## GaCo2YO5 (P6_3/mmc)
DFT-HSE06 results
theoretical direct band gap: 3.03 eV

## Fe2Bi4O9 (C2)
DFT-HSE06 results
theoretical direct band gap: 2.91 eV

## CaMnBeP2 (P21/m)
DFT-HSE06 results
theoretical direct band gap: 1.19 eV

## MoFeCsO5 (P2_1)
DFT-HSE06 results
theoretical direct band gap: 4.24 eV

## NbCrYO7 (P2_1/c)
r²SCAN+rVV10 results
theoretical direct band gap: 2.66 eV

## TaLaON2 (Ima2)
r²SCAN+rVV10 results
theoretical direct band gap: 1.77 eV
lab value: TaLaON2 (alloy, Imma): band gap 2.0 eV (optical measurement)

## Tl2TeO6 (P2/c)
DFT-HSE06 results
theoretical direct band gap: 1.14 eV

## ZrMgSe3 (P6_3/mmc)
r²SCAN+rVV10 results
theoretical direct band gap: 0.45 eV

## Cs2CuNbS4 (Imm2)
DFT-HSE06 results
theoretical direct band gap: 3.11 eV
theoretical band gap in the presence of spin-orbit coupling: 2.91 eV

## rock-salt BaS (Fm-3m)
DFT-HSE06 results
theoretical direct band gap: 3.25 eV
lab value: smallest direct gap 3.94 eV (NaCl structure, 2 K, at X)

## ThSiO4 (I4_1/amd)
PBE0 results
theoretical direct band gap: 7.85 eV
theoretical band gap in the presence of spin-orbit coupling: 7.73 eV
crystallographic density D_x: 6.69 g/cm3
E_hull (compound itself excluded from the hull): -17 meV per atom
lab value: density 6.7 g/cm³ (tetragonal, 298 K)

## Tc3Sr2BaO9 (P6_3/mmc)
DFT-HSE06 results
theoretical direct band gap: 2.94 eV
crystallographic density D_x: 6.42 g/cm3
E_hull (compound itself excluded from the hull): 33 meV per atom